Simulation summary

r²SCAN predicts that SrNiAl4Si2 (P4/mmm) has a mass per unit volume of 3.65 g/cc, an energy above the convex hull of competing phases of 4 meV/atom, an E_coh of 4.19 eV/atom and a DOS at the Fermi level of 0.21 per eV per atom.
Measurements on LiMnO2 (Pmmn) find a formation enthalpy of -2.175 eV/atom (powder, 300 K). GGA-PBE predicts that o-LiMnO₂ has a ΔEf of -1.86 eV/atom.
r²SCAN gives La₂TiVO₆ (R3̄, No. 148) a ΔEf of -3.45 eV/atom.
r²SCAN gives MnFeCo₄P₂ (P4/nmm, No. 129) a mass per unit volume of 7.68 g/cc, an energy above the convex hull of competing phases of 197 meV/atom, an E_coh of 4.47 eV/atom and a DOS at the Fermi level of 0.14 per eV per atom.
GGA-PBE gives Ni₂CoTe₂ (P2₁/m, No. 11) a net magnetization of 0.26 μB per atom.
r2SCAN+D3 gives NBr₃Cl₂ (R3m, No. 160) a ΔEf of 0.30 eV/atom.
HSE gives Sr₄P₂Te (R3̄m, No. 166) a net magnetization of 0.00 μB per atom.
r²SCAN predicts that ScIrSn (P6̄2m, No. 189) has a ΔEf of -0.86 eV/atom.
r²SCAN gives Al₁₇Mo₄S₃₂ (P4̄m2, No. 115) a mass per unit volume of 3.19 g/cc, an energy above the convex hull of competing phases of -8 meV/atom and an E_coh of 4.55 eV/atom.
r2SCAN+U+rVV10 predicts that Ag2TiCl6 (P42/mnm) has a volume of 23.6 Å3/atom.
r²SCAN predicts that K₃NiO₃ (P2₁/m, No. 11) has a volume of 19.8 Å3/atom.
Measurements on SnCl2 (Pnma) find a formation enthalpy of -325.1 kJ/mol (298 K). GGA-PBE gives SnCl₂ (Pnma, No. 62) a ΔEf of -1.05 eV/atom.